Computed values

1. PbClBr [Pnma, #62], (110) surface plane, film 5.9 angstroms in thickness: rev-vdW-DF2 ionization potential 6.83 eV
2. Nb15In [Pm-3m, #221], neutral N interstitial defect, 32 atoms/cell: HSE density of states within about 0.4 eV of the Fermi level 0.833 states/eV per atom
3. Ca2AgAl7 [P4mm, #99], Pb at the Ag position, 1 of 4 replaced: mBEEF (remark: doubtful: it includes the strain energy of another functional's geometry) substitution energy 1.00 eV
4. Ir3Ni7 [C2/m, #12]: r²SCAN+rVV10 density of states within about 0.2 eV of the Fermi level 1.636 states/eV per atom
5. wurtz-stannite MgCu2SiS4, Pd at the Cu position, 1 of 8 replaced: DD-PBE0 computed widest gap near the Fermi level 1.517 eV, computed gap between filled and empty levels 1.409 eV, net spin moment of the cell 1 μB, largest spin moment on one atom 0.524 μB [observed: undoped MgCu2SiS4 (Pmn21): band gap = 3.2 eV (powder, UV/Vis/NIR diffuse reflectance)]
6. hexagonal MnCoGe [P63/mmc, #194], Au at the Co position, 1 of 12 replaced: r²SCAN+rVV10 (remark: doubtful: it includes the strain energy of another functional's geometry) substitution energy 0.94 eV
7. Pd4Ni2Pt3 [Fmm2, #42]: HSE computed band gap 0.00 eV
8. stannite Cu2ZnSiTe4: HISS computed widest gap near the Fermi level 1.463 eV, computed gap between filled and empty levels 1.463 eV [observed: band gap = 1.47 eV (stannite, 300 K, direct)]
9. LaOs2Cu2C [P4/mmm]: HSE volume 15.4 Å³ per atom
10. Sc3Ti3FeBiSb [P-6]: PBEsol+DMFT largest lasting moment of a d shell in the paramagnet 0.467 μB, largest instantaneous moment of a d shell 1.847 μB, mass enhancement of the quasiparticles 1.228
11. AcYTl2Se4 [P2/m, #10], neutral antisite Tl on the Ac sublattice, 32 atoms/cell: DD-PBE0 computed widest gap near the Fermi level 1.320 eV, computed gap between filled and empty levels 0.443 eV
12. HfTa2WC4 [R3m]: GGA-PBEsol formation energy -0.59 eV per atom
13. Hf3PtS8, neutral S vacancy (site 2 of 4) in a sheet, 36-atom cell: GGA-PBEsol computed widest gap near the Fermi level 0.815 eV, computed gap between filled and empty levels 0.815 eV
14. Ba6CaMg [I4/mmm, #139], (100) surface plane, film 15.9 angstroms in thickness: HSE12s (remark: doubtful: it includes the strain energy of another functional's geometry) surface energy 0.32 J/m²
15. AuCuZn2 [Pmmn, #59], (100) surface plane, film 11.0 angstroms in thickness: r²SCAN+D3(BJ)-ATM density of states within about 0.2 eV of the Fermi level 0.320 states/eV per atom
16. Hf2RuGe2 [P4/mbm], neutral Ru vacancy, 30-atom cell, from the pure elements: GGA-PBEsol formation energy 2.21 eV